Simulation summary

Task: estimate the LAK result for TiReS2Se2 (P-6m2) (-2.25% biaxial strain in the (0001) plane, other dimensions held) (remark: doubtful).
Answer: largest spin moment on one atom 0.757 μB

Q: What does PBE+U give for Ba2FeSi2O7 (P-421m)?
A: The largest spin moment on one atom is 3.730 μB.
Measurements on it find an ordered moment of 2.95 μB (tetragonal, for Fe, neutron powder diffraction).

Q: What does PBE+U give for K₂Fe₃O₄ (C2/c, #15)?
A: The largest spin moment on one atom is 3.700 μB.

Task: estimate the DFT (PBEsol) result for LiVF₄ (I4₁/a, #88) (AFM, alternating (001) planes).
Answer: largest spin moment on one atom 1.549 μB

Q: What does WC give for Gd₂O₂Se (P3̄m1, #164)?
A: The largest spin moment on one atom is 6.892 μB.

Q: What does DFT (r2SCAN) give for FeZn₃Ge₂O₈ (P2₁/c, #14)?
A: The largest spin moment on one atom is 3.660 μB.

Q: What does DFT (PBEsol) give for Na₂Mn₂AsSb (P4mm, #99) (-2.25% (001) biaxial strain)?
A: The largest spin moment on one atom is 3.357 μB, the energy relative to the unstrained cell is 5.416 meV/atom and the mean in-plane stress, positive in tension is -1.820 GPa.

Q: What does PBE+U give for Cr4Ir2O9F2 (C2/m)?
A: The largest spin moment on one atom is 2.850 μB.

Task: estimate the PBE+U result for MnSnAs2O8 (C2/c).
Answer: largest spin moment on one atom 3.130 μB

Task: estimate the DFT (LDA) result for cubic SrMnO₃ (same cell size and shape as SrVO₃).
Answer: largest spin moment on one atom 2.464 μB
As measured, unstrained SrMnO3 (cubic, Pm-3m) has an ordered moment of 2.6 μB (for Mn, 77 K).

Task: estimate the DFT (PBE) result for Gd₂NiAlO₆ (P4/mmm, #123) (at a pressure of 4.5 GPa) (remark: doubtful).
Answer: largest spin moment on one atom 6.764 μB

Q: What does rSCAN give for FeSbO4 (Cmmm) (-1.2% uniaxial strain along [010])?
A: The largest spin moment on one atom is 4.135 μB.

Task: estimate the PBE+U result for BaCo2As2O8 (R-3).
Answer: largest spin moment on one atom 2.730 μB
In the lab, BaCo2As2O8 (R-3) shows an ordered moment of 2.5 μB (single crystal, for Co, 1.8 K, VSM).

Q: What does PBE+U give for KNaMnF₅ (C2/m, #12)?
A: The largest spin moment on one atom is 3.840 μB.

Task: estimate the AM05 result for Ca2LaRuO6 (R-3).
Answer: largest spin moment on one atom 1.872 μB

Task: estimate the hybrid DFT (HSE06) result for Cu2Sc3GaO8 (R-3m) (-3% biaxial strain in the (11-20) plane).
Answer: largest spin moment on one atom 0.789 μB

Task: estimate the DFT (LDA) result for RuFeGa₂ (P4/mmm, #123) (at a pressure of 6 GPa) (remark: doubtful).
Answer: largest spin moment on one atom 0.585 μB

Task: estimate the DFT (PBE) result for Ca₈Fe₃Rh₂ (Pm3̄m, #221).
Answer: largest spin moment on one atom 2.720 μB

Task: estimate the PBE+U result for olivine LiFeAsO4 (Pnma).
Answer: largest spin moment on one atom 3.750 μB

Task: estimate the DFT (PBE) result for V₃Ni₂Si (Fd3̄m, #227).
Answer: largest spin moment on one atom 0.000 μB

Q: What does DFT (PBE) give for NaV₂O₅ (Pmmn, #59) (at a pressure of 12 GPa)?
A: The largest spin moment on one atom is 0.149 μB.

Task: estimate the SCAN result for RbCoF3 (Pm-3m).
Answer: largest spin moment on one atom 2.690 μB
Experiment gives RbCoF3 (phase not stated) an ordered moment of 3 μB (for Co, 4.2 K).

Task: estimate the PBE+U result for KMnZr₂F₁₁ (P1̄, #2).
Answer: largest spin moment on one atom 4.700 μB

Q: What does hybrid DFT (HSE06) give for MnZnS₂ (Cm, #8) (-1% (010) biaxial strain)?
A: The largest spin moment on one atom is 4.339 μB.

Q: What does DFT (PBEsol) give for TaFeSb (F4̄3m, #216) (same cell size and shape as VFeSb)?
A: The largest spin moment on one atom is 0.000 μB.

Task: estimate the hybrid DFT (HSE06) result for rutile VO₂ (P4₂/mnm, #136).
Answer: largest spin moment on one atom 0.828 μB

Task: estimate the DFT (r2SCAN) result for NaCoHf₂F₁₁ (C2/m, #12).
Answer: largest spin moment on one atom 2.800 μB

Task: estimate the DFT (r2SCAN) result for Ni3Ta2O8 (P-1).
Answer: largest spin moment on one atom 1.690 μB

Q: What does PBE+U give for InSbNi₂O₆ (R3, #146)?
A: The largest spin moment on one atom is 1.770 μB.
Measurements on InSbNi2O6 (R3) find an ordered moment of 1.89 μB (trigonal corundum-related Ni3TeO6 type, for Ni, 1.7 K, neutron powder diffraction).

Q: What does DFT (r2SCAN) give for Sr₂Fe₂Ni₅F₁₈ (P1̄, #2)?
A: The largest spin moment on one atom is 3.690 μB.

Q: What does HSE03 give for post-perovskite CaIrO₃ (remark: doubtful)?
A: The largest spin moment on one atom is 0.476 μB.

Q: What does PBE+U give for RbLuV₂O₇ (P4/mmm, #123)?
A: The largest spin moment on one atom is 0.000 μB.